When alpha-quartz silica (+1% biaxial strain in the (0001) plane) is calculated with PBE, the strain energy is 0.363 meV per atom and the average in-plane stress (tensile positive) is 0.793 GPa.
We ran PBE on VTa₃O₁₀ [Pm] (-3% uniaxial strain along [010], other dimensions held) (remark: doubtful: the cells may differ in a second way, such as a distortion that only some of them made, so their differences needn't come from the stated change) and found that its mean nearest-neighbour (NN) spacing is 1.845 Å, its shortest O nearest-neighbour distance is 1.606 Å and its maximum first-shell O–neighbour separation r_max is 2.222 Å.
When B1 tantalum carbide (-3% biaxial strain in the (001) plane, other dimensions held) is calculated with PET-OMat-S (machine-learned potential) (remark: without LO-TO splitting), the highest Γ-point phonon frequency is 606 cm^-1.
When ZnMgO₂ [P3m1] (+1.5% biaxial strain in the (0001) plane) is calculated with PBEsol, the lattice parameter along the a axis is 3.279 Å, the length of lattice vector c is 15.60 Å, the ρ is 4.173 g/cm^3, the mean nearest-neighbour (NN) spacing is 1.982 Å, the shortest Zn nearest-neighbour distance is 1.978 Å and the maximum first-shell Zn–neighbour separation r_max is 1.995 Å.
We ran PET-OMat-S (machine-learned potential) on β-strontium disilicide [I4₁/amd] (-3% biaxial strain in the (110) plane) and found that its mean atomic volume is 22.1 Å^3/atom. As measured, unstrained SrSi2 (I41/amd) has a volume of 22.63 Å³/atom (diffraction).
We ran PET-OMat-S (machine-learned potential) on TaNbN2 [P-6] (-1.6% biaxial strain in the (0001) plane) and found that its mean atomic volume is 11.4 Å^3/atom.
We ran PBE on CaMn4Pd [Cmc21] and found that its mean atomic volume is 17.7 Å^3/atom.
When AlIn₂Sc₃N₆ [P3m1] (+1.5% biaxial strain in the (0001) plane) is calculated with PBEsol, the ε⊥ (normal to the (0001) plane) is -0.710 %.
When Co₉WTa₂ [R3m] (-0.75% uniaxial strain along [0001]) is calculated with vdW-DF-cx, the near-Fermi-level density of states (DOS, window half-width ≈ 0.4 eV) is 0.982 states/eV per atom, the strain energy is 0.956 meV per atom and the uniaxial stress (+ tensile, − compressive) is -3.590 GPa.
We ran LDA on ZnCd₅O₆ [P3̄m1] and found that its ρ is 8.300 g/cm^3, its mean nearest-neighbour (NN) spacing is 2.280 Å, its lattice parameter along the a axis is 3.234 Å, its length of lattice vector c is 15.98 Å and its mean Cd-site bond distance (CN = 6) is 2.320 Å.
When MnSe [Pmc21] is calculated with LDA, the largest atomic spin magnetic moment is 3.737 Bohr magnetons.
We ran PBE on ZrGeO₄ (zirconium germanate) [Cmmm] and found that its G_VRH is 100.8 GPa, its Hill-averaged Young's modulus is 257.8 GPa, its νH is 0.279, its polycrystalline longitudinal sound velocity is 7.753 km s⁻¹ and its speed of sound (shear waves, polycrystal) is 4.295 km s⁻¹.
We ran PET-OMat-S (machine-learned potential) on Mn2SeTe [P3m1] (remark: not the ground state; without LO-TO splitting) and found that its highest Γ-point phonon frequency is 204 cm^-1.
When GeSi2 [Imma] (at 6 GPa) is calculated with PBE, the calculated Eg is 0.38 eV.
We ran MACE-MPA-0 (machine-learned potential) on PdFe₄ [R3̄m] and found that its G_VRH is 63.17 GPa, its Hill-averaged Young's modulus is 167.7 GPa, its elastic tensor component C11 is 273.9 GPa, its elastic tensor component C12 is 126.4 GPa, its elastic tensor component C13 is 94.71 GPa and its elastic tensor component C33 is 275.4 GPa.
We ran r2SCAN+D3(BJ) on AlGa₂In₃P₆ [Cm] and found that its CBM effective mass is 0.14 m_e.